First-principles data

## Ca1 Mg1 Se3 Sr1 in C2/c
r2SCAN results
calculated Eg (direct): 2.991 eV

## As2 Ba1 Li4 in R-3m
AM05 results
calculated Eg (direct): 1.191 eV

## B2 Ba1 O6 Zr1 in R-3
DSH results
calculated Eg (direct): 8.079 eV

## As2 Ba1 O11 Ta2 in R-3m, -2.4% (11-20) biaxial strain
HSE06 results
calculated Eg (direct): 4.412 eV

## SiC (carborundum) in P3m1, +3% (11-20) biaxial strain
r2SCAN results
calculated Eg (direct): 3.068 eV
observed: unstrained SiC (cubic, F-43m): smallest direct gap = 6.0 eV (300 K)

## Al3 Ga2 N5 in R3m
r2SCAN results
calculated Eg (direct): 3.194 eV
observed: Al0.6Ga0.4N (alloy, wurtzite, P63mc): band gap = 4.72 eV (film, 295 K, optical transmission)

## Cu2 Ge1 Hg1 S2 Te2 in C2, +1% (010) biaxial strain
HISS results
calculated Eg (direct): 1.200 eV
strain energy per atom: 1.102 meV/atom
avg. in-plane stress (+ = tension): 0.740 GPa

## Hf2 Li1 N3 in P-3m1
HSE06 results
calculated Eg (direct): 3.786 eV

## Pt1 S1 Se1 in C2/m, -1.2% (100) biaxial strain
vdW-DF-cx results
calculated Eg (direct): 0.859 eV

## LiNbO3-type lithium metatantalate
HSE06 results
calculated Eg (direct): 5.393 eV
observed: smallest direct gap = 4.9 eV (298 K)

## In5NP3As in R3m
revM06 results
calculated Eg (direct): 0.691 eV

## Be1 O4 Zn3 in I-42m, P = 7.5 GPa
DD-PBE0 results
calculated Eg (direct): 4.317 eV

## K2HfH6 in P-62m
HSE06 results
calculated Eg (direct): 5.256 eV

## B2PAs in Pmc21, -1.2% biaxial strain in the (001) plane
MN12-SX results
calculated Eg (direct): 1.724 eV

## Pb4S2SeTe in I-4m2, at 0.5 GPa
HSE06 results
calculated Eg (direct): 0.515 eV

## Bi4 Ca1 O8 Sr1 in Cm, +1.2% (100) biaxial strain
HISS results
calculated Eg (direct): 4.350 eV

## Cd1 Mg1 S2 in Pmn2₁, uniaxial strain ε = -2.4% along [001]
HSE06 results
calculated Eg (direct): 3.094 eV

## CuPt-ordered GaAlAs₂, -0.75% (0001) biaxial strain
PBEsol results
calculated Eg (direct): 0.876 eV

## Bi1 Cs2 F5 O1 in I4mm, using the Cs₂SbOF₅ cell parameters
HSEsol results
calculated Eg (direct): 3.573 eV

## F8 Mg1 Nb1 O2 V1 in Cm
DD-RSH-CAM results
calculated Eg (direct): 8.474 eV

## Li5 P1 Se1 in P4/mmm
DD-PBE0 results
calculated Eg (direct): 3.110 eV

## SrS₃ (strontium trisulfide) in Aea2
WC results
calculated Eg (direct): 0.847 eV

## Au1 K3 S1 Se1 in R3c
LDA results
calculated Eg (direct): 2.169 eV

## CsRbGeCl4 in I4mm, +2% uniaxial strain along [110], other dimensions held
HSE06 results
calculated Eg (direct): 2.384 eV
strain energy per atom: 1.271 meV/atom
uniaxial stress σ (positive in tension): 0.588 GPa